Computed values

B2AsSb [R3m], ε_[1-100] = -3%, uniaxial | SOGGA | atomic volume: 15.3 Å3/atom
LaCuAu2 [I4/mmm] | DFT-r2SCAN | atomic volume: 21.5 Å3/atom
intermetallic ScZrZn6 [P-6m2] | DFT-PBEsol | atomic volume: 15.7 Å3/atom
potassium yttrium oxide (KYO2) [P6_3/mmc] | DFT (LDA) | atomic volume: 15.1 Å3/atom
francium lanthanum oxide (FrLaO2) [P6_3/mmc] | DFT-HSE06 | atomic volume: 21.7 Å3/atom
rubidium thallium sulfide (RbTlS) [P3m1] | BEEF-vdW | atomic volume: 37.5 Å3/atom
MnRhPtIn [F-43m] | DFT-r2SCAN | atomic volume: 15.8 Å3/atom
Li2H4O2BrI [Pmm2] | DFT-r2SCAN | atomic volume: 14.2 Å3/atom
intermetallic Zr2PtPdGa2 [P-6m2] | PET-OMAD-S (machine-learned potential) | atomic volume: 16.7 Å3/atom
cobalt aluminum silicide (Co2Al2Si) [C2/m] | DFT-HSE06 | atomic volume: 12.5 Å3/atom
intermetallic Fe3Al2Sn [P-3m1] | DFT (LDA) | atomic volume: 12.2 Å3/atom
Ruddlesden-Popper barium orthostannate [I4/mmm] | optB88-vdW | atomic volume: 17.2 Å3/atom; vs experiment: volume 16.17 Å³/atom (diffraction)